Calculated properties

crystal & symmetry & system & expt. & functional & remark & result \\
\hline
CCl3F3Si & C2/m & at 3 GPa & - & r2SCAN+D4 & - & hole eff. mass (directional harmonic avg.) 2.006 mₑ \\
In4NPSb2 & R3m & - & - & PET-MAD-S 1.6 (machine-learned potential) & without LO-TO splitting & highest-frequency Γ mode without LO–TO splitting 515 cm⁻¹ \\
Hf3Cr2In3 & Immm & - & - & SOGGA & not the ground state; doubtful: it includes the strain energy of another functional's geometry & E_form 0.1 eV per atom \\
YCuSi & P4/nmm & at 6 GPa & YCuSi (P63/mmc) at ambient pressure: volume 18.49 Å³/atom (diffraction) & PBEsol & - & V/N 17 A^3/atom \\